Q: What does MACE-MPA-0 (machine-learned potential) give for InGaN2 (P3m1) (+2% uniaxial strain along [11-20])?
A: The volume is 14.0 Å³/atom.

Q: What does GGA-PBE give for MnS (I-4m2, #119) (-2.25% (001) biaxial strain)?
A: The volume is 20.3 Å³/atom.
Measurements on unstrained MnS (F-43m) find a volume of 21.95 Å³/atom (diffraction).

Task: estimate the GFN1-xTB (tight binding) result for Co3NiSi8 (Pmmm, #47) (+2% (001) biaxial strain).
Answer: volume 14.1 Å³/atom

Task: estimate the LDA result for Ni (Fm-3m).
Answer: volume 10.1 Å³/atom
In the lab, it shows a volume of 10.94 Å³/atom (293 K, diffraction).

Q: What does GGA-PBEsol give for zinc-blende TiC?
A: The volume is 12.9 Å³/atom.
When TiC (Fm-3m) is measured, the volume is 10.13 Å³/atom (diffraction).

Q: What does PW91 give for GaBAs2 (P3m1, #156)?
A: The volume is 18.7 Å³/atom.

Task: estimate the PET-MAD-S 1.6 (machine-learned potential) result for Ge (P4_32_12, #96).
Answer: volume 20.8 Å³/atom
When Ge (P43212) is measured, the volume is 20.45 Å³/atom (diffraction).

Task: estimate the PET-OMat-S (machine-learned potential) result for Ti2MoPtSi4 (Pm) (at 4 GPa).
Answer: volume 14.6 Å³/atom

Task: estimate the GGA-PBE result for Hf2ZrN2 (R-3m, #166) (-2.4% (10-10) biaxial strain).
Answer: volume 13.7 Å³/atom

Q: What does MACE-MPA-0 (machine-learned potential) give for V2O4Se (C2/m, #12) (P = 6 GPa)?
A: The volume is 18.1 Å³/atom.

Q: What does PET-OMAD-S (machine-learned potential) give for RuCoSi4 (R-3m) (at 2.5 GPa)?
A: The volume is 13.4 Å³/atom.

Task: estimate the GGA-PBEsol result for GaB3P4 (P-43m) (P-43m order).
Answer: volume 13.5 Å³/atom

Q: What does GGA-PBE give for D023 ZrAl3?
A: The volume is 17.4 Å³/atom.
As measured, ZrAl3 (I4/mmm) has a volume of 17.28 Å³/atom (diffraction).

Task: estimate the GFN1-xTB (tight binding) result for ordered In0.5Ga2.5P2 (R3m, #160).
Answer: volume 24.4 Å³/atom

Q: What does GGA-PBEsol give for alpha-MoB2 (P6/mmm, #191) (-1% (0001) biaxial strain)?
A: The volume is 8.5 Å³/atom.
In experiments on unstrained MoB2 (P6/mmm), the volume is 8.14 Å³/atom (diffraction).

Task: estimate the GGA-PBEsol result for TiO2 (P3_221, #154) (ε_[1-100] = -1.6%, uniaxial).
Answer: volume 19.6 Å³/atom
Experimentally, unstrained TiO2 (P42/mnm) has a volume of 10.41 Å³/atom (diffraction).